DFT-PBEsol gives Mg2Cd3S4Se in R3m (on the lattice of Mg2Zn3S4Se) a calculated minimum direct energy gap of 2.075 eV.
DFT-PBEsol gives Ca2TiSnO6 in Pmm2 (at 16 GPa) a cell volume per atom of 11 Å3/atom.
DFT-PBE predicts that ordered Sn0.6Ge0.4 in P4/mbm (remark: without LO-TO splitting) has an ω_max(Γ) of 123 cm⁻¹.
revTPSS gives LuOs2Si2 in I4/mmm (on the lattice of LaOs2Si2) a DOS near EF (about ±0.2 eV) of 0.641 states/eV per atom.
HSE06@PBE predicts that ZnGaAlO4 in Imma has a calculated band-gap energy of 5.0 eV.
rev-vdW-DF2 predicts that SnSeTe in R3m (remark: without LO-TO splitting) has an ω_max(Γ) of 155 cm⁻¹.
Experimentally, unstrained CsO (Immm) has a highest zone-centre phonon of 742 cm⁻¹ (by Raman scattering). SevenNet-l3i5 (machine-learned potential) gives CsO in Immm (on the lattice of RbO) (remark: without LO-TO splitting) an ω_max(Γ) of 880 cm⁻¹.
DFT-PBEsol gives SnGeSi2O8 in P2/m a min. Ge–1NN distance of 1.892 angstrom and a distance from germanium to the furthest atom in its first coordination sphere of 1.923 angstrom.